crystal  space group  case  theory  remark  result  expt.
CaCuP  P6$_{3}$/mmc  at the lattice parameters of SrCuP  rev-vdW-DF2  -  theoretical band-gap energy 0.00 eV  CaCuP (hexagonal, planar Cu-P sheets, P63/mmc): band gap 0.9 eV (film, optical transmission and reflection)
Bi$_{3}$SbSeTe$_{5}$  Pm  uniaxially strained by -1.6% along [100]  GFN1-xTB (tight binding)  -  atomic volume 29.2 A^3/atom  -
Cs3Bi2  C2/c  +1% uniaxial strain along [100]  MACE-MPA-0 (machine-learned potential)  -  atomic volume 53.7 A^3/atom  unstrained Cs3Bi2 (C2/c): volume 50.91 Å³/atom (293 K, diffraction)
Sr$_{4}$Bi$_{2}$O  I4/mmm  -  HSE06@PBE  -  theoretical lowest direct bandgap 1.706 eV  -
PdNiSi2  P4mm  at 3 GPa  PBEsol  -  lowest optical-branch frequency at the BZ center (negative for an imaginary mode) 158.3 cm⁻¹  -
HfZrSn$_{2}$Se$_{8}$  C2  under biaxial strain of -1% in the (010) plane  PBEsol  -  atomic volume 29.9 A^3/atom  -
GePb$_{2}$C$_{2}$Sn  Imm2  -  PET-MAD-S 1.6 (machine-learned potential)  -  lowest optical-branch frequency at the BZ center (negative for an imaginary mode) 67.34 cm⁻¹  -
MgCdGa$_{4}$O$_{8}$  F$\bar{4}$3m  -  SevenNet-0+D3(BJ) (machine-learned potential)  -  lowest optical-branch frequency at the BZ center (negative for an imaginary mode) 119.2 cm⁻¹  -
SnSi$_{2}$Ge$_{3}$  I$\bar{4}$m2  -  r2SCAN  -  harmonic mean of the directional hole effective masses 0.108 m_e; shear modulus (VRH average) 51.90 GPa; modulus of elasticity (Hill average) 125.8 GPa; second-order elastic constant C$_{11}$ 149.8 GPa; second-order elastic constant C$_{12}$ 20.78 GPa  -
ZnSnPAs  I2$_{1}$2$_{1}$2$_{1}$  -  PBEsol  -  harmonic mean of the directional hole effective masses 0.068 m_e  -
Mg$_{7}$PbSe$_{6}$Te$_{2}$  Amm2  uniaxially strained by +2.4% along [001]  PBEsol  -  distance from selenium to the furthest atom in its first coordination sphere 2.608 angstrom; avg. transverse strain ε$_{T}$ -1.016 %  -
SnSiO$_{4}$  Cmmm  under biaxial strain of -1% in the (001) plane  PBEsol  without LO-TO splitting  top zone-centre optical mode 847 cm⁻¹  -